First-principles data

GGA-PBE gives Mn6ZnSn6 (P6/mmm, hexagonal) a largest spin moment on one atom of 2.520 μB. LDA predicts that Ge2Ga2O5 (P-3m1) has a hole mass (harmonic mean over directions) of 0.975 m_e. MACE-MPA-0 (machine-learned potential) predicts that La2PbGeO6 (P4/mmm, tetragonal) (remark: without LO-TO splitting) has a highest zone-center phonon frequency of 624 cm⁻¹. GGA-PBEsol predicts that Rb2ScAgCl6 (P4/mmm, tetragonal) (+3% uniaxial strain along [110], other dimensions held) has a mean distance to the nearest neighbour of 2.701 Å, a shortest distance from Rb to its first shell of neighbours of 3.623 Å and a longest distance from Rb to its first shell of neighbours of 3.733 Å. GLLB-SC predicts that ScGe2SbTe5 (P3m1) (+2% biaxial strain in the (0001) plane, other dimensions held) has a calculated smallest direct gap of 0.828 eV. PBE+U predicts that PdMn2O4 (Pbam) has a largest spin moment on one atom of 4.570 μB. PET-OMat-S (machine-learned potential) predicts that WMo2 (Fmmm) has a volume of 16 Å³ per atom. RPBE predicts that Na3Cu5O4 (Cm, monoclinic) (-2.4% biaxial strain in the (001) plane) has a calculated smallest direct gap of 0.889 eV. GGA-PBE gives cesium hexafluorogermanate (Fm-3m, cubic) a shear modulus (Hill average) of 5.95 GPa, a Young's modulus (Hill average) of 15.77 GPa, an elastic constant C11 of 22.91 GPa, an elastic constant C12 of 11.20 GPa and an elastic constant C44 of 6.01 GPa. SevenNet-0 (machine-learned potential) predicts that BeCd3Se2Te2 (P3m1, trigonal) has a lowest optical phonon at the zone centre (negative if imaginary) of 21.82 cm⁻¹. PET-MAD-S 1.6 (machine-learned potential) predicts that Sn2GeSb (Cm) has a lowest optical phonon at the zone centre (negative if imaginary) of 39.04 cm⁻¹. GGA-PBEsol predicts that Mg2TiB6 (Cmmm, orthorhombic) has a formation energy of -0.4 eV per atom. GGA-PBE gives NaLiVO2 (Cm, monoclinic) (-0.75% uniaxial strain along [010]) a net magnetic moment of 0.0 μB per atom. GGA-PBEsol gives PbSiC2 (P3m1, trigonal) a formation energy of 0.9 eV per atom. MACE-MPA-0 (machine-learned potential) gives Fe3Pt2Ni7 (Pmmm, orthorhombic) a lowest optical phonon at the zone centre (negative if imaginary) of 83.74 cm⁻¹. r²SCAN predicts that Cs6OCl4 (R-3c, rhombohedral) (-1% uniaxial strain along [0001]) has an energy relative to the unstrained cell of 0.287 meV/atom and a uniaxial stress, positive in tension of -0.233 GPa. GGA-PBEsol gives YLaCo2Si2 (P4mm, tetragonal) (at 6 GPa) a lattice constant a of 3.879 Å, a lattice constant c of 6.750 Å, a density of 6.570 g/cm³, a mean distance to the nearest neighbour of 2.485 Å, a shortest distance from Y to its first shell of neighbours of 2.849 Å and a longest distance from Y to its first shell of neighbours of 3.271 Å. GGA-PBE predicts that SnSi5 (Imm2, orthorhombic) (on the lattice of GeSi5) has a calculated band gap of 0.2 eV. GGA-PBE predicts that ordered SnZr0.5Ti0.5O3 (Amm2, orthorhombic) (remark: doubtful) has a mean electron effective mass of 1.06 electron masses. LDA predicts that ordered In0.5Ga0.5Te (P-6m2, hexagonal) has a formation energy of -0.3 eV per atom. HSE06 gives ordered Cd0.5Hg0.5S0.5Te0.25Se0.25 (Pm, monoclinic) (+2.4% uniaxial strain along [001]) (remark: doubtful: the step to a band edge, which was taken from another method's bands, may not hold here) a calculated band gap of 0.0 eV. PET-OMat-S (machine-learned potential) gives PbZnSeTe (R3m, rhombohedral) (remark: without LO-TO splitting) a highest zone-center phonon frequency of 163 cm⁻¹. r²SCAN predicts that ordered Ag2Se0.5Te0.5 (Pc, monoclinic) (at 1.5 GPa) has a volume of 21 Å³ per atom. PET-OMat-S (machine-learned potential) predicts that M'-lutetium tantalate (P2/c, monoclinic) (at 5 GPa) has a volume of 12 Å³ per atom. In experiments on LuTaO4 (P2/c) at ambient pressure, the volume is 11.92 Å³/atom (diffraction).